GGA-PBEsol run on Hf4NbC5 (#139) finished: atomic volume = 12 Å³/atom
r²SCAN run on PdAuSn8 (C222) finished: atomic volume = 25 Å³/atom
PET-OMAD-S (machine-learned potential) run on WMoN2 (Pnnm) finished: atomic volume = 10 Å³/atom
GGA-PBEsol run on ordered In0.5Al0.5P0.5As0.5 (#25) finished: atomic volume = 24 Å³/atom
GGA-PBEsol run on Ta2NbV3N6 (#174) finished: atomic volume = 10 Å³/atom
PET-OMAD-S (machine-learned potential) run on MgHgS2 (P4/mmm) finished: atomic volume = 19 Å³/atom
SevenNet-l3i5 (machine-learned potential) run on ordered PbZr0.5Ti0.5O3 (#99) finished: atomic volume = 14 Å³/atom
GGA-PBEsol run on Ge2N2O (#36) finished: atomic volume = 14 Å³/atom; vs observed: volume = 13.68 Å³/atom (diffraction)
PET-OMat-S (machine-learned potential) run on InPb4Te5 (#139) finished: atomic volume = 35 Å³/atom
PBE+D3(BJ) run on chalcopyrite silver gallium telluride finished: atomic volume = 30 Å³/atom; vs observed: volume = 29.51 Å³/atom (diffraction)
PET-OMat-S (machine-learned potential) run on SnSi2 (#119) finished: atomic volume = 25 Å³/atom
rigid-ion Morse (force field) run on SnSi2O6 (#5) finished: atomic volume = 15 Å³/atom